According to r2SCAN+rVV10, ordered Sn0.25Ge0.75Se (Pm) has a V/N of 24.5 Å^3/atom. According to r2SCAN+U, K2UI4Br2 (C2/m) has a hull distance of 22 meV per atom and a calculated density of 4.22 g/cc. When PbTaS2 (P63/mmc) is measured, the band gap is 0 eV (a metal, no gap). According to hybrid DFT (HSE06), PbTaS2 (P6_3/mmc) has a computed Eg of 0.00 eV. At the r2SCAN+rVV10 level, Y6AlSe3 (P21/m) shows a V/N of 26.4 Å^3/atom. At the DFT (r2SCAN) level, MnRh4Zn3 (Pmmm) shows a ρ × λ (worst axis) of 16.3 ×10⁻¹⁶ Ω m² and a charge-current spin polarization Pj of -18 %. At the r2SCAN shifted to the HSE06 gap level, PrCd3P3 (P6_3/mmc) shows an ordinary-ray index of refraction at a wavelength of 589 nm of 4.31 and a n (E ∥ c, λ = 589 nm) of 4.41. At the DFT (r2SCAN) level, MgFeGe (Pnma) shows a PDOS(EF) of iron 3d orbitals per eV per atom of Fe of 0.50, a PDOS(EF) of germanium 4s orbitals per eV per atom of Ge of 0.015 and a PDOS(EF) of germanium 4p orbitals per eV per atom of Ge of 0.22. At the DFT (r2SCAN) level, Ca2Pt4AlSn3 (P-4m2) shows a colour parameter L* of 80, a CIE 1976 a* coordinate of 4, a CIE b* of 9 and a C* of 10.